Formula	Space group	System	Theory	Mean atomic volume [Å^3/atom]	expt.
ScCuSe₂	C2/m	-	DFT-LDA	19	-
Sc₂Te₂S	R3̄m	-	vdW-DF2	29	-
RaPdI₆	R3̄m	-	LAK	42	-
BaPt₄Cd	F4̄3m	(001)-plane biaxial strain: -2%	DFT (PBEsol)	19	-
Hg₄SSeTe₂	I4̄2m	+2.4% uniaxial strain parallel to [110]	DFT (PBEsol)	31	-
AlSiCN	P3m1	-	vdW-DF3-opt1	10	-
MgAl2O4	R3m	-	DFT (PBEsol)	9	MgAl2O4 (Fd-3m): volume = 9.42 Å³/atom (diffraction)
Ba₂GaNbO₆	Fm3̄m	-	r2SCAN meta-GGA	13	-
CdMg₄S₄Se	I4̄m2	-	DFT (PBEsol)	24	-
Ba2Au	I4/mmm	-	HISS	43	-
NaLa₂AgTe₄	P2/m	-	B3LYP	35	-
Mg4Si3GeN8	P1	+2.4% uniaxial strain along [010]	r2SCAN meta-GGA	11	-
YRu2P2	Fmmm	-	r2SCAN meta-GGA	16	-
LuZrZnCd	I4/mmm	-	MS-PBEl	21	-
WFe3Si2	P4/mmm	+1.5% uniaxial strain along [100]	HSE06 hybrid DFT	11	-
dhcp palladium	-	-	r2SCAN+rVV10	15	Pd (Fm-3m): volume = 14.75 Å³/atom (diffraction)